DFT-PBE predicts that the (10-10) surface of Ag2F (P-3m1) (10.0 Å film) has a work function of 4.85 eV.
DFT (r2SCAN) gives the (101) face of AlCu (P4/mmm) (10.7 Å thick layer) a work function of 4.53 eV.
DFT-PBE gives the (11-20) face of RuRh (R-3m) (6.7 Å thick layer) a work function of 4.39 eV.
optB88-vdW gives the (11-20) face of AgAl (R-3m) (8.9 Å thick layer) a work function of 4.62 eV.
AM05 gives the (100) surface of Fe3Ni2 (C2/m) (11.3 Å film) a work function of 4.28 eV.
As measured, ZrB2 (P6/mmm) has a work function of 3.7 eV (probably effective work function, thermionic emission). RPBE gives the (11-20) face of AlB2-type ZrB2 (P6/mmm) (7.8 Å thick layer) a work function of 3.56 eV.
DFT-PBEsol predicts that the (001) surface of Ta2C (Pbcn) (5.4 Å film) has a work function of 3.89 eV.
Experimentally, SrAl4 (body-centred tetragonal, I4/mmm) has a work function of 3.05 eV (film, (001) face, UPS secondary electron cutoff). DFT-PBE predicts that the (100) face of SrAl4 (I4/mmm) (8.8 Å thick layer) has a work function of 3.33 eV.
r²SCAN+D3(BJ) gives the (10-10) face of Sc2VN3 (P-3m1) (5.3 Å thick layer) a work function of 2.91 eV.
DFT-PBEsol gives the (100) face of VNbO4 (Imm2) (6.0 Å thick layer) a work function of 4.29 eV.
DFT-PBE gives the (100) face of orthorhombic PtGe (11.5 Å thick layer) a work function of 4.81 eV.
DFT-PBE predicts that a (0001) slab of Cu3Sn (thickness ≈ 8 Å, Ir substituted for the outermost Sn) has a work function of 4.98 eV.
DFT-PBE predicts that the (100) face of ZrTiSi2 (Pmn2_1) (7.5 Å thick layer) has a work function of 3.72 eV.
DFT (LDA) predicts that a (110) slab of GeSe2 (thickness ≈ 7 Å, S substituted for the outermost Se) has a work function of 4.92 eV.
DFT-PBE gives the (11-20) face of AgIn (P-6m2) (4.9 Å thick layer) a work function of 4.25 eV.
DFT (r2SCAN) gives the (11-20) face of HfZrSe4 (R-3m) (5.0 Å thick layer) (remark: doubtful) a work function of 4.78 eV.